Calculated properties

O2 P1 (Pnma, No. 62)
functional: r²SCAN+rVV10
bulk modulus B: 48 GPa

hexagonal rhenium diboride (P63/mmc, No. 194)
functional: DFT-PBEsol
bulk modulus B: 357 GPa
expt.: bulk modulus = 317 GPa (polycrystal, 300 K, resonant ultrasound spectroscopy)

C4 Nb1 Zr3 (R-3m, No. 166)
functional: DFT (r2SCAN)
bulk modulus B: 250 GPa

T′-La438
functional: r²SCAN+U
bulk modulus B: 142 GPa
expt.: bulk modulus = 134 GPa (synchrotron powder XRD in a diamond anvil cell)